Q: What does PET-OMat-S (machine-learned potential) give for Al2AsSb [R3m] ((0001) biaxial strain, ε_∥ = +1.5%, ε_⊥ = 0)?
A: The wavenumber of the lowest-lying optical phonon at the Brillouin zone centre (negative if imaginary) is 60.78 cm^-1.

Q: What does LDA give for Pb2SeTe [P2/m] (chemically ordered, P2/m) (remark: doubtful: it includes the strain energy of another functional's geometry)?
A: The ΔE relative to the Pm configuration is 0.035 meV atom⁻¹.

Q: What does LDA give for a sheet of MoReS4 (remark: doubtful: it includes the strain energy of another functional's geometry)?
A: The ΔH_f is -0.74 eV per atom.

Task: estimate the PBE0@PBE result for zinc monoxide [F-43m].
Answer: computed electronic band gap 3.07 eV
As measured, it has a band gap of 3.27 eV (zinc blende).

Q: What does rev-vdW-DF2 give for CdSn2GeO4 [Cm] (keeping the MgSn2GeO4 lattice)?
A: The mean NN distance is 2.097 Å and the mean Cd-site bond distance (CN = 4) is 2.236 Å.

Q: What does GGA-PBE give for In3GaN4 [P3m1]?
A: The relative energy vs. the Pm polymorph is 17.00 meV atom⁻¹.

Task: estimate the MACE-MPA-0 (machine-learned potential) result for Mn2Ir3Cu3 [P-4m2] (at 15 GPa).
Answer: atomic volume 12.5 A^3/atom

Q: What does PBE+D3 give for BaCuB2O5 [C2]?
A: The maximum atom-resolved spin moment is 0.687 μB.

Q: What does HSEsol give for CuGaI4 [I-4] ((001) biaxial strain, ε_∥ = +2.25%, ε_⊥ = 0)?
A: The computed minimum vertical band gap is 2.931 eV.

Q: What does r2SCAN+rVV10 give for Ga3PAsSb [P3m1]?
A: The density of states N(E) averaged over approximately E_F ± 0.2 eV is 0.013 states/eV per atom.

Q: What does MACE-MPA-0 (machine-learned potential) give for PbHgTe2 [P-4m2]?
A: The elastic modulus C11 is 36.83 GPa, the elastic modulus C12 is 24.78 GPa, the elastic modulus C13 is 29.44 GPa, the elastic modulus C33 is 38.80 GPa and the elastic modulus C44 is -8.40 GPa.

Task: estimate the PET-OMat-S (machine-learned potential) result for SnIn2Se4 [I-4m2].
Answer: atomic volume 27.5 A^3/atom

Task: estimate the r2SCAN+D3(BJ) result for 3C-gallium monophosphide (remark: without LO-TO splitting).
Answer: highest phonon wavenumber at q = 0 (without LO–TO splitting) 374 cm^-1
Experimentally, it has a highest zone-centre phonon of 367.3 cm⁻¹ (zinc blende, 300 K, Raman scattering).

Task: estimate the PW91 result for Hg2AsBr [R3m].
Answer: density of states N(E) averaged over approximately E_F ± 0.2 eV 0.106 states/eV per atom

Task: estimate the GGA-PBE result for Pd2Ge [P63/mmc].
Answer: atomic volume 15.5 A^3/atom

Q: What does GGA-PBEsol give for Ga3Al2N5 [R3m] (biaxial ε_∥ = +0.75%, (0001) plane)?
A: The CBM effective mass is 0.21 m_e.